{"formula": "Nb2MnPd9", "sg": "P4/mmm", "xc": "PET-OMat-S (machine-learned potential)", "isotropic shear modulus μ (Hill approximation) [GPa]": 76.48, "Young's modulus (Voigt–Reuss–Hill average) [GPa]": 199.5, "c11 [GPa]": 250.3, "c12 [GPa]": 133.7, "c13 [GPa]": 132.1, "c33 [GPa]": 232.5}
{"formula": "Ga8TeSe4S3", "sg": "P3m1", "case": "pressurized to 1 GPa", "xc": "HSE06+D3", "volumetric change [%]": -3.967}
{"formula": "TiPtSe4", "sg": "P2/m", "xc": "r2SCAN+D3(BJ)", "D_calc [g/cm3]": 7.057, "⟨d_NN⟩ [Å]": 2.530, "cell length a [Å]": 5.919, "lattice parameter b [Å]": 3.640, "c [Å]": 6.104, "angle between the a and c axes of the conventional cell [°]": 91.25}
{"formula": "Cs3AuGe4", "sg": "Pmmn", "case": "under uniaxial strain of -1% in the [010] direction", "xc": "DFT (r2SCAN)", "CBM effective mass [m_e]": 0.68}
{"formula": "Ta2MoS2Se4", "sg": "P3m1", "xc": "rev-vdW-DF2", "volume [Å³/atom]": 21}
{"formula": "K3TaSeTe3", "sg": "Cm", "case": "Cm configuration, 50% heteroatomic pairs", "xc": "DFT (PBEsol)", "energy relative to the R3m ordering [meV atom⁻¹]": -0.350}
{"formula": "POF", "sg": "P21", "case": "+3.6% uniaxial strain along [001]", "xc": "DFT-LDA", "volume [Å³/atom]": 15}
{"formula": "Pb5S2SeTe2", "sg": "R-3m", "xc": "DFT (r2SCAN)", "volume [Å³/atom]": 30}
{"formula": "SiAsS3", "sg": "C2/m", "xc": "TASK", "orientationally averaged effective hole mass (harmonic average) [m_e]": 1.271, "median energy of optical transitions [eV]": 4.995}
{"formula": "Mn2V3AlS8", "sg": "R-3m", "xc": "PET-OMat-S (machine-learned potential)", "bulk modulus B_0 [GPa]": 77}
{"formula": "Tl2LiAlH6", "sg": "Fm-3m", "xc": "SevenNet-l3i5 (machine-learned potential)", "remark": "without LO-TO splitting", "highest-frequency Γ mode without LO–TO splitting [1/cm]": 1526}
{"formula": "Sc4AsTe4", "sg": "I4/m", "xc": "DFT (r2SCAN)", "cell length a [Å]": 9.064, "c [Å]": 5.924, "D_calc [g/cm3]": 5.221, "⟨d_NN⟩ [Å]": 2.763}
{"formula": "1T-titanium(IV) sulfide", "xc": "GFN1-xTB (tight binding)", "remark": "doubtful: it relaxed to a cell whose proportions differ from the given one's by over 8%", "bulk modulus B_0 [GPa]": 48, "lab value": "bulk modulus = 45.9 GPa (by x-ray diffraction under pressure)"}
{"formula": "Bi2Sn3As6", "sg": "R3m", "xc": "DFT (r2SCAN)", "formation enthalpy [eV per atom]": 0.0}
{"formula": "rocksalt barium monoxide", "xc": "hybrid DFT (HSE06)", "computed lowest direct bandgap [eV]": 3.326, "lab value": "smallest direct gap = 3.98 eV (NaCl type, single crystal, 2 K, direct gap at X point)"}
{"formula": "C7H7BrN2O", "sg": "P-1", "xc": "HSE06+D3(BJ)", "computed lowest direct bandgap [eV]": 3.523}
{"formula": "BaPbCl", "sg": "R-3m", "xc": "vdW-DF3-opt1", "isotropic shear modulus μ (Hill approximation) [GPa]": 14.62, "Young's modulus (Voigt–Reuss–Hill average) [GPa]": 38.38, "c11 [GPa]": 54.64, "c12 [GPa]": 30.51, "c13 [GPa]": 23.28, "c33 [GPa]": 46.64}
{"formula": "Cd2ZnSSe2", "sg": "Cmc21", "xc": "DFT (PBEsol)", "orientationally averaged effective hole mass (harmonic average) [m_e]": 0.234}
{"formula": "InAsSSe2", "sg": "P3m1", "xc": "rev-vdW-DF2", "CBM effective mass [m_e]": 0.19}
{"formula": "Nb2NiAs", "sg": "P2_1/m", "xc": "DFT-LDA", "remark": "doubtful: it includes the strain energy of another functional's geometry", "formation enthalpy [eV per atom]": -0.5}
{"formula": "Mg3Zr2TaZn3Sn3", "sg": "P-1", "case": "P-1 configuration, 67% heteroatomic pairs", "xc": "DFT (PBEsol)", "volume [Å³/atom]": 19}
{"formula": "ZnCu2O3", "sg": "Cmmm", "xc": "MACE-MPA-0 (machine-learned potential)", "formation enthalpy [eV per atom]": -0.8}
{"formula": "Ba2TaGeO6", "sg": "P4/mmm", "case": "in the Ba2TaSnO6 lattice", "xc": "MS-PBEl", "density of states within about 0.2 eV of the Fermi energy [states/eV per atom]": 0.080}
{"formula": "BeZn4S3Se2", "sg": "I-4m2", "xc": "PET-MAD-S 1.6 (machine-learned potential)", "lowest zone-center optical phonon frequency (negative if imaginary) [1/cm]": 65.85}
{"formula": "KNaTlPO4", "sg": "I-4", "xc": "DFT (PBEsol)", "volume [Å³/atom]": 16}
{"formula": "KFeAlH6", "sg": "P312", "xc": "MACE-MPA-0 (machine-learned potential)", "c44 [GPa]": 15.07, "VRH Poisson's ratio": 0.285, "polycrystalline longitudinal sound velocity [km s⁻¹]": 6.292, "polycrystalline transverse sound velocity [km s⁻¹]": 3.448, "Debye characteristic temperature from elastic data [K]": 524.9}
{"formula": "SrHfO3 (strontium hafnate)", "sg": "Cmcm", "case": "under uniaxial strain of +2% in the [100] direction", "xc": "hybrid DFT (HSE06)", "longest O–neighbour distance in the first coordination sphere [Å]": 2.077, "average transverse strain [%]": -0.391}
{"formula": "LaAu2PdGa2", "sg": "P-3m1", "xc": "DFT (r2SCAN)", "volume [Å³/atom]": 20}
{"formula": "Pt2PdFe9", "sg": "P4/mmm", "case": "-1.5% axial strain along [001] at fixed cross-section", "xc": "TM", "density of states within about 0.4 eV of the Fermi energy [states/eV per atom]": 1.028, "spin polarization P close to the Fermi level [%]": -50.68, "maximum local spin moment [Bohr magnetons]": 2.688}
{"formula": "Ba2ScAl3O8", "sg": "P3", "xc": "MACE-MPA-0 (machine-learned potential)", "volume [Å³/atom]": 16}
{"formula": "Sc4In3N7", "sg": "I4/mmm", "case": "I4/mmm configuration, 19% heteroatomic pairs", "xc": "vdW-DF-C09", "remark": "doubtful: it includes the strain energy of another functional's geometry", "energy relative to the I4mm ordering [meV atom⁻¹]": -18.57}
{"formula": "CdGe2", "sg": "R-3m", "xc": "DFT (PBEsol)", "remark": "doubtful", "c [Å]": 14.74, "average Cd-site bond length (8 nearest neighbors) [Å]": 2.968}